HSE06 run on MgPb4S5 (R-3m), -1.5% uniaxial strain along [11-20] finished: computed smallest direct gap = 1.071 eV, energy relative to the unstrained cell = 1.175 meV/atom, uniaxial stress, positive in tension = -0.984 GPa
PBEsol run on Nb7Ge (Pm-3, no. 200) finished: bulk modulus = 184 GPa
r²SCAN run on Li4CdN2 (C2/m), +2.4% biaxial strain in the (0001) plane, other dimensions held finished: mean distance to the nearest neighbour = 2.065 Å, shortest distance from Li to its first shell of neighbours = 2.026 Å, longest distance from Li to its first shell of neighbours = 2.535 Å
r²SCAN run on In2Al2SbAs3 (P3m1, no. 156) finished: volume = 27.3 Å³ per atom
r²SCAN run on Nb2Ni2Zn3 (C2/m), -1% uniaxial strain along [010] finished: volume = 14.0 Å³ per atom
HSE06@PBE run on Li5PS4Cl2 (Amm2), -1.5% uniaxial strain along [010] finished: computed band gap = 3.73 eV
HSE06 run on NiTiPt (Imma, no. 74), at 4.5 gigapascals finished: density of states within about 0.2 eV of the Fermi level = 0.296 states/eV per atom
vdW-DF run on CsBrCl2 (P63/mmc) finished: volume = 52.1 Å³ per atom
PBEsol run on HfAu4Cd (C2/m, no. 12) finished: mean distance from the Cd site to its 10 nearest neighbours = 2.911 Å
PBEsol run on OsRhPtNi (Pmmm, no. 47), (010)-plane biaxial strain: +1.2% finished: volume = 13.4 Å³ per atom
LDA run on C5H13Cl3N2Zn (P2_1, no. 4) finished: mean electron effective mass = 1.11 electron masses
PBEsol run on Ba2Zn2Ge (C2/c, no. 15) (remark: doubtful) finished: density of states within about 0.2 eV of the Fermi level = 0.673 states/eV per atom
PBEsol+DMFT run on TiMoSnS6 (R3, no. 146) finished: largest lasting moment of a d shell in the paramagnet = 0.408 μB, largest instantaneous moment of a d shell = 1.863 μB
PBEsol run on Na2MgSnSSe3 (Cm) finished: lowest optical phonon at the zone centre (negative if imaginary) = 50.08 cm⁻¹
HSE06 run on Gd3NbO7 (C222_1, no. 20) finished: largest spin moment on one atom = 6.845 μB
AM05 run on MgSc2HfO6 (R3, no. 146) finished: volume = 11.6 Å³ per atom
mTASK run on La2CrAlO6 (P4/mmm, no. 123), using the Ac2CrAlO6 cell parameters finished: net magnetic moment = 0.30 μB per atom
HSE06 run on Mg3NbN3 (Cmcm, no. 63) finished: computed smallest direct gap = 0.301 eV
PBEsol run on AuAlS2 (R3m, no. 160) finished: hole mass (harmonic mean over directions) = 0.610 m_e, median energy of the optical transitions = 4.468 eV
r²SCAN run on KGdTe2 (R-3m, no. 166), +1.5% uniaxial strain parallel to [1-100] finished: computed band gap = 1.30 eV
PBEsol run on Ag2GeS3 (Cc, no. 9), (001)-plane biaxial strain: +3% finished: volume = 22.2 Å³ per atom [lab value: unstrained Ag2GeS3 (Cmc21): volume = 22.06 Å³/atom (diffraction)]
optB88-vdW run on Pb2BiNbO6 (R3) (remark: doubtful: it includes the strain energy of another functional's geometry) finished: formation energy = -1.92 eV per atom
PBEsol run on Hf2Fe2Ir2InGa (P-4m2, no. 115), using the Hf2Fe2Ir2AlGa cell parameters finished: reflectance at 589 nm = 51.74 %, refractive index at 589 nm = 4.245, extinction coefficient at 589 nm = 2.770, refractive index at 193 nm = 1.861, extinction coefficient at 193 nm = 2.430
MS-PBEl run on WPd3Rh5 (Imm2) finished: density of states within about 0.2 eV of the Fermi level = 0.923 states/eV per atom